Simulation summary

* MnFe3PdNi3 [No. 99]: PET-OMat-S (machine-learned potential) ΔH_f -0.04 eV atom⁻¹
* Si3C2Ge [No. 156]: GGA-PBE ΔH_f 0.20 eV atom⁻¹
* InGa2PAs2 [No. 44]: GGA-PBEsol (remark: doubtful: the gap is so narrow that the bands may be inverted) m_e* 0.03 m0
* ScAlN2 [No. 156]: GGA-PBEsol ΔH_f -1.55 eV atom⁻¹
* ZrVSiGe [No. 25]: GGA-PBEsol a-axis length 3.615 angstrom, unit cell dimension b 7.318 angstrom, lattice constant c 4.837 angstrom, ρ 6.304 g/cm³, ⟨d_NN⟩ 2.561 angstrom, shortest bond length from Ge to its first coordination sphere 2.510 angstrom
* B32 NaTl: PET-OMat-S (machine-learned potential) V/N 28.0 Å³/atom; vs measured: volume = 25.97 Å³/atom (diffraction)
* Hf3SiNb2N6 [No. 164], +1.5% strain applied along the [11-20] axis: TPSS density of states within about 0.4 eV of the Fermi energy 0.339 states/eV per atom
* Au7In3 [No. 5]: PET-OMat-S (machine-learned potential) wavenumber of the lowest-lying optical phonon at the Brillouin zone centre (negative if imaginary) 12.90 cm⁻¹
* MnCl2 [No. 12]: LDA (remark: doubtful: it includes the strain energy of another functional's geometry) ΔH_f -0.99 eV atom⁻¹; vs measured: MnCl2 (R-3m): formation enthalpy = -481.4 kJ/mol (298 K, quoted from the National Bureau of Standards tables)
* YSb3Te6, atomically thin sheet: HSE theoretical direct band gap 1.602 eV
* GaAlP2 [P3m1], -1.5% uniaxial strain along [11-20]: GGA-PBE (remark: without LO-TO splitting) highest optical phonon frequency at Γ 438 cm⁻¹
* SnReSe4 [No. 164], at p = 1 GPa: rev-vdW-DF2 V/N 22.7 Å³/atom
* AlNbO4 [No. 115]: MS2 ΔH_f -2.70 eV atom⁻¹
* Li2SrTa2O7 [I4/mmm], +2.4% biaxial strain in the (001) plane: HSE03 theoretical band gap 3.32 eV; vs measured: unstrained Li2SrTa2O7 (I4/mmm): band gap = 3.9 eV (powder, diffuse reflectance)
* ErNiSb [No. 216]: GGA-PBE average Fermi velocity 0.988 10⁵ m/s, largest atomic spin magnetic moment 2.638 μB
* In3AlSb4 [No. 160]: WC ΔH_f -0.07 eV atom⁻¹
* IrNi3GeSi3 [Pm], +0.75% biaxial strain in the (001) plane: GGA-PBEsol density of states within about 0.2 eV of the Fermi energy 0.282 states/eV per atom, ΔE vs. the undeformed cell 1.268 meV/atom, average in-plane stress (tensile positive) 2.208 GPa
* Y2Sc2AlN5 [Cm]: PET-OMat-S (machine-learned potential) ΔH_f -1.59 eV atom⁻¹
* Al4GaN5 [R3m], +1.6% biaxial strain in the (0001) plane, other dimensions held: GGA-PBEsol m_e* 0.38 m0
* Ti2InN [No. 194]: GGA-PBEsol V/N 14.0 Å³/atom
* Sn2Ge2SeTe3 [No. 8], +1.6% strain applied along the [001] axis: r²SCAN (remark: doubtful) harmonic average of the effective mass of holes over crystal directions 0.274 m0
* BaCaZr2O6 [No. 121]: LDA harmonic average of the effective mass of holes over crystal directions 1.305 m0
* Li2CdSiS4 [No. 82], -3% strain along [001], no Poisson relaxation: PBE+D3(BJ) theoretical direct band gap 3.568 eV; vs measured: unstrained Li2CdSiS4 (Pmn21): band gap = 3.76 eV
* PbZnHgTe3 [Imm2]: GGA-PBEsol V/N 35.6 Å³/atom